At the hybrid DFT (HSE06) level, Cs₂AsGeH (space group #11) shows a calculated minimum direct band gap of 0.957 eV.
At the DFT (r2SCAN) level, Ir₂AgCuAl₆ (space group #156) (lattice parameters set to Ni₂AgCuAl₆ values) shows an average nearest-neighbor distance of 2.437 Å and a ⟨dNN⟩ (Ir site, 11-fold coordination) of 2.619 Å.
At the rSCAN level, Sc₂AlSe (space group #160) (lattice parameters set to Sc₂InSe values) shows a N(E) within ~0.2 eV of EF of 0.654 states/eV per atom and an avg. Fermi velocity vF of 3.053 10⁵ m/s.
According to MS2, rock salt calcium oxide (space group #225) has an atomic volume of 14 Å3/atom. In the lab, it shows a volume of 13.91 Å³/atom (diffraction).
At the PBEsol+DMFT level, NbAg₄ (space group #166) shows a highest long-lived on-site d-electron moment in the paramagnetic (PM) phase of 0.141 μB, a largest instantaneous d-electron local moment of 1.781 μB and a quasiparticle mass renormalization of 1.089.
At the MACE-MPA-0 (machine-learned potential) level, AgCu₂PS₄ (space group #121) shows an elastic stiffness coefficient c44 of 25.96 GPa, a Poisson's ratio (Hill) of 0.342, a polycrystalline longitudinal sound velocity of 4.516 km/s, a vt (polycrystal) of 2.212 km/s and a Debye temperature (elastic) of 277.9 K.
At the DFT (r2SCAN) level, AgCu2O4 (space group Imma) (-0.5% biaxial strain in the (010) plane) shows an optical reflectance for 589 nm light of 36.02 %, a 589 nm refractive index of 2.783, an extinction coefficient k at 589 nm of 1.757, a 193 nm refractive index of 1.674 and an extinction coefficient k at 193 nm of 1.017.
At the hybrid DFT (HSE06) level, Li₅HF₄ (space group #166) (under biaxial strain of +3% in the (0001) plane) shows an atomic volume of 8 Å3/atom.